Formula; Space group; Case; Theory; Remark; Computed Eg^dir [eV]; expt.
TaNbO5; P21/m, No. 11; -; GGA-PBEsol; -; 2.813; -
Zr3N2O3; Cmcm, No. 63; +0.5% uniaxial strain parallel to [001]; PBE0@PBE; -; 5.200; -
CaMgAsBr; Pmm2; at 1 GPa; GW (G0W0 from LDA); -; 2.060; -
Zn3Bi2S2Cl8; C2/m, No. 12; -; PBE+D3(BJ); -; 2.793; -
KH3F4; R-3c; +4.5% uniaxial strain along [1-100], other dimensions held; HSE06@PBE; -; 9.414; -
zinc-blende GaN; F-43m, No. 216; +2.25% uniaxial strain parallel to [111]; HSE06@PBE; -; 2.559; unstrained GaN (cubic, F-43m): band gap 3.3 eV
Hf3GeO8; P-4m2, No. 115; same cell size and shape as Hf3ZrO8; WC; -; 0.918; -
Pb2SbNbO6; Amm2; -; GGA-PBEsol; -; 0.630; -
Cd2SSe; R3m, No. 160; -; PBE+D3; -; 0.819; -
PbCdSeTe; R3m, No. 160; +1.2% (10-10) biaxial strain; GGA-PBE; doubtful: the gap is so narrow that the bands may be crossed or inverted; 0.840; -
Sc2O3; Pbcn, No. 60; -; GGA-PBE; -; 3.627; Sc2O3 (cubic, Ia-3): band gap 6.0 eV
ScGaN2; Pmc21; -; GGA-PBEsol; -; 2.526; -
Al3P2As; P3m1, No. 156; -; DFT-LDA; -; 2.411; -
B5AlN6; P31m, No. 157; -; HSE03; -; 6.239; -
GeSi5; P3m1, No. 156; at p = 1 GPa; PBEsol0; -; 2.850; -
LiNbO3; P21/c, No. 14; -; DFT-LDA; -; 3.329; LiNbO3 (R3c): smallest direct gap 4.0 eV (single crystal, 298 K, direct transition)
GeSnO4; P312, No. 149; -; r²SCAN; -; 3.197; -
Ba3ZrTi2O9; P4/mmm, No. 123; applied [110]–[001] shear of +4.5%; HSE; -; 3.222; -
InAlGa2O6; Cm, No. 8; +1.2% uniaxial strain parallel to [100]; r2SCAN0; -; 5.079; -
KFeSe2; C2/c, No. 15; (001) plane strained biaxially by +1.5%, remaining dimensions unchanged; DFT-LDA; -; 0.565; -
Ca2SnTiO6; Pmm2; -; HSE; -; 4.909; -
Na2SiMoO6; R-3, No. 148; -; HSE; -; 2.774; -
CdI2-type SnSe2; -; (0001) plane strained biaxially by +3%, remaining dimensions unchanged; PBEsol0; doubtful: the step to a band edge, which was taken from another method's bands, may not hold here; 1.437; unstrained SnSe2 (P-3m1): smallest direct gap 1.62 eV (optical measurement)
Cs3BrI2; I4/mmm; -2.25% biaxial strain in the (001) plane; GW (G0W0 from PBE); -; 6.166; -